Simulation summary

AlMo<sub>5</sub> (space group Cmmm) by EAM (force field) -> volume 16 Å³/atom
InBAs<sub>2</sub> (space group R3m) by HSE06 -> calculated band gap 0.0 eV
YIn<sub>2</sub>Ga<sub>2</sub>N<sub>5</sub> (space group Immm) by MACE-MPA-0 (machine-learned potential) -> volume 12 Å³/atom
Ti<sub>4</sub>Ni (space group I4/m) by EAM (force field) -> volume 16 Å³/atom
Lu<sub>4</sub>CGa<sub>2</sub> (space group I4/mmm) by r2SCAN -> elastic constant C33 116.4 GPa, elastic constant C44 8.91 GPa, Poisson's ratio (Hill average) 0.341
Rh<sub>4</sub>CuAl<sub>3</sub> (space group R-3m) by PBEsol -> formation energy -0.9 eV/atom
VMnFeMg (space group P4/nmm) by LDA (remark: doubtful: it includes the strain energy of another functional's geometry) -> energy relative to the F-43m order -133.8 meV/atom
In<sub>2</sub>CoNiSn<sub>2</sub> (space group R3m), (11-20) biaxial strain, ε = +1.6% by r²SCAN-L -> calculated band gap 0.0 eV
Mg<sub>2</sub>CdZnO<sub>4</sub> (space group P3m1), (0001) biaxial strain, ε = +1.2% by r2SCAN -> hole mass (harmonic mean over directions) 1.120 m_e, energy relative to the unstrained cell 1.846 meV/atom, mean in-plane stress, positive in tension 1.855 GPa
Fe<sub>4</sub>MnRuPt<sub>4</sub>Ni<sub>2</sub> (space group P4mm) by PET-OMat-S (machine-learned potential) (remark: without LO-TO splitting) -> highest zone-center phonon frequency 251 cm-1
Co<sub>2</sub>Pd<sub>2</sub>Cu<sub>3</sub> (space group Imm2) by HSE06 (remark: doubtful: it includes the strain energy of another functional's geometry) -> formation energy -0.1 eV/atom
CaB<sub>4</sub>O<sub>7</sub> (calcium tetraborate) (space group Cmcm) by mTASK -> calculated band gap 9.3 eV
Rh2CoCuAl4 (space group R-3m) by HSE06 -> calculated band gap 0.0 eV
GeSeTe, sheet by HSE06 -> calculated band gap 0.0 eV
Rb<sub>3</sub>AsS<sub>4</sub> (rubidium tetrathioarsenate) (space group I-43m) by MN12-SX -> calculated smallest direct gap 3.388 eV, hole mass (harmonic mean over directions) 1.865 m_e
NaHg<sub>2</sub>GaS<sub>4</sub> (space group C2) by PBEsol -> calculated band gap 0.9 eV
CsVAs2O7 (space group C2), +4.5% biaxial strain in the (010) plane by AK13 -> net magnetic moment 0.2 μB/atom
BaPbNCl (space group Pmm2) by r2SCAN -> density of states within about 0.2 eV of the Fermi level 0.252 states/eV per atom, mean Fermi velocity 3.633 10⁵ m/s
Cu<sub>2</sub>HgGeSeTe<sub>3</sub> (space group Cm) by HSE06 (remark: doubtful) -> calculated band gap 0.3 eV
Co<sub>3</sub>Rh<sub>5</sub> (space group P4/mmm), constrained to the Co<sub>3</sub>Pd<sub>5</sub> lattice by HSE06 -> calculated band gap 0.0 eV
magnetite (ferrosoferric oxide) (space group Fd-3m) by r2SCAN -> lattice constant a 8.350 Å, density 5.284 g/cm³, mean distance to the nearest neighbour 1.925 Å, shortest distance from O to its first shell of neighbours 1.875 Å, longest distance from O to its first shell of neighbours 2.049 Å; vs measured: a = 8.396 Å (spinel, coexisting with wustite, quenched from 1000 C), density 5.18 g/cm³ (magnetite, inverse spinel)
Na<sub>2</sub>H<sub>16</sub>SO<sub>12</sub> (space group P-1) by rVV10 -> mean electron effective mass 0.51 m_e
MgZn<sub>4</sub>STe<sub>4</sub> (space group I-4m2) by PBEsol -> calculated band gap 1.3 eV
cubic perovskite sodium niobium oxide, at 2 GPa by r²SCAN+D3(BJ) (remark: doubtful) -> mean electron effective mass 0.42 m_e
Mg<sub>2</sub>In<sub>2</sub>O<sub>5</sub> (space group P6<sub>3</sub>/mmc) by mTASK -> calculated smallest direct gap 3.441 eV
IrNi<sub>7</sub> (space group Fm-3m) by PBEsol (remark: doubtful) -> net magnetic moment 0.5 μB/atom
C10H8N2O2S (space group P-1) by rVV10 (remark: doubtful) -> mean electron effective mass 4.19 m_e
alpha-YDS, uniaxial strain ε = +0.5% along [001] by r2SCAN -> volume 12 Å³/atom; vs measured: unstrained Y2Si2O7 (P-1): volume 11.89 Å³/atom (diffraction)
Ti<sub>5</sub>Ir<sub>6</sub>Al (space group Immm) by MACE-MPA-0 (machine-learned potential) -> lowest optical phonon at the zone centre (negative if imaginary) 63.96 cm⁻¹
ordered Sn<sub>0.625</sub>Ge<sub>0.375</sub>O (space group P4mm) by HSE06@PBE -> calculated band gap 1.0 eV
B<sub>2</sub>Al<sub>4</sub>Sb<sub>3</sub>As<sub>3</sub> (space group P3m1) by PET-OMat-S (machine-learned potential) -> volume 23 Å³/atom
La9Co2NiBi3 (space group P-3m1), +2.4% uniaxial strain along [1-100] by r2SCAN (remark: doubtful: the cells may differ in a second way, such as a distortion that only some of them made, so their differences needn't come from the stated change) -> density of states within about 0.4 eV of the Fermi level 0.873 states/eV per atom